Simulation summary

With r2SCAN, we obtain for Mg5NbO6 (C2/m) (remark: doubtful: a missing or small moment may come from starting with too little spin, or none) a cell volume per atom of 9.7 Å³ per atom. With PET-OMat-S (machine-learned potential), we obtain for In2AlGaS4 (C2) (under an applied pressure of 4 GPa) a cell volume per atom of 21.7 Å³ per atom. With PBEsol, we obtain for ordered Ga2Te0.75Se0.25 (Amm2) a cell volume per atom of 22.7 Å³ per atom. With PBEsol, we obtain for Cd2CoPtN (P4/mmm) a cell volume per atom of 14.8 Å³ per atom. With r2SCAN, we obtain for MnFeAu4Zn2 (P4/mmm) a cell volume per atom of 15.7 Å³ per atom. With r2SCAN, we obtain for TiAlO3 (Pnma) (ε_biax = +4.5% in the (001) plane) a cell volume per atom of 9.5 Å³ per atom. With PBEsol, we obtain for Hg2MgO3 (Cmc2_1) a cell volume per atom of 15.4 Å³ per atom. Calculations on Ba3Sn2O7 (Cmmm) (-1.6% biaxial strain in the (100) plane) with r2SCAN yield a cell volume per atom of 15.4 Å³ per atom. Calculations on ordered HgS0.25Te0.75 (P-43m) (ε_biax = +0.75% in the (001) plane) with PBEsol yield a cell volume per atom of 32.3 Å³ per atom. With optPBE-vdW, we obtain for ZnInBiTe (R3m) a cell volume per atom of 35.5 Å³ per atom. With PBEsol, we obtain for PrAgAl3 (I4mm) a cell volume per atom of 20.0 Å³ per atom. With PBEsol, we obtain for BaPdRhGe2 (F222) (at 1 GPa) a cell volume per atom of 20.7 Å³ per atom. Calculations on Sr2MnReO6 (Fm-3m) (under an applied pressure of 16 GPa) with MACE-MPA-0 (machine-learned potential) yield a cell volume per atom of 12.1 Å³ per atom. Calculations on BaPbCl4 (P4/mmm) with HSE06 yield a cell volume per atom of 30.8 Å³ per atom. With PBEsol, we obtain for Ga6PAs5 (Cm) (ε_biax = -2% in the (010) plane) a cell volume per atom of 21.6 Å³ per atom. Calculations on β-magnesium pyrophosphate with MACE-MPA-0 (machine-learned potential) yield a cell volume per atom of 11.0 Å³ per atom. As measured, it has a volume of 10.69 Å³/atom (diffraction). With CHGNet 0.3.0 (machine-learned potential), we obtain for Pd4CoCu3O8 (R-3m) a cell volume per atom of 11.4 Å³ per atom. With PBEsol, we obtain for PbCdSn2Se4 (Cccm) a cell volume per atom of 25.9 Å³ per atom. With r²SCAN+D3(BJ), we obtain for Sr3Ir7Cu2 (R-3m) (under an applied pressure of 2.5 GPa) a cell volume per atom of 17.3 Å³ per atom. Calculations on HfRu2Cu (P4/mmm) (under an applied pressure of 4 GPa) with r2SCAN yield a cell volume per atom of 14.3 Å³ per atom. Calculations on Sr2ScAuO6 (Fm-3m) (under an applied pressure of 3 GPa) with SevenNet-l3i5 (machine-learned potential) yield a cell volume per atom of 13.2 Å³ per atom. With SevenNet-l3i5 (machine-learned potential), we obtain for Ta3ZnN (Cmcm) (at 2 GPa) a cell volume per atom of 14.5 Å³ per atom. With HSE06+D3, we obtain for C8H10S4 (P2_1) a cell volume per atom of 11.7 Å³ per atom. With PBEsol, we obtain for yttrium diselenide (P4_2/mnm) a cell volume per atom of 30.1 Å³ per atom. Calculations on Cu2HgGeS4 (Ama2) with r2SCAN yield a cell volume per atom of 20.3 Å³ per atom. Experiment gives Cu2HgGeS4 (I-42m) a volume of 19.84 Å³/atom (diffraction). With r²SCAN+rVV10, we obtain for Ge3Bi2Se6 (R3m) (under an applied pressure of 0.5 GPa) a cell volume per atom of 25.3 Å³ per atom. Calculations on Ga6TeSe2S3 (P3m1) (+0.5% uniaxial strain along [1-100]) with r²SCAN+D3(BJ) yield a cell volume per atom of 23.9 Å³ per atom. With PET-OMAD-S+D3(BJ) (machine-learned potential), we obtain for C5H5Cl3Zr (P2_1/m) (under an applied pressure of 1.5 GPa) (remark: doubtful: it relaxed to a cell whose proportions differ from the given one's by over 8%) a cell volume per atom of 12.3 Å³ per atom. With PBEsol, we obtain for lithium orthotantalate (Pmn2_1) (under an applied pressure of 2.5 GPa) a cell volume per atom of 10.2 Å³ per atom. When Li3TaO4 (C2/c) at ambient pressure is measured, the volume is 9.39 Å³/atom (diffraction). With PET-OMat-S (machine-learned potential), we obtain for MgNi2Sb (Fm-3m) a cell volume per atom of 14.7 Å³ per atom. Experimentally, it has a volume of 13.84 Å³/atom (diffraction). With r²SCAN+D3(BJ), we obtain for C4Cl6Ge2O4Ru (P2_1/c) (under an applied pressure of 4 GPa) a cell volume per atom of 17.8 Å³ per atom. In experiments on C4Cl6Ge2O4Ru (P21/c) at ambient pressure, the volume is 22.58 Å³/atom (diffraction). Calculations on Hf3Fe (Pnma) with LDA yield a cell volume per atom of 18.0 Å³ per atom.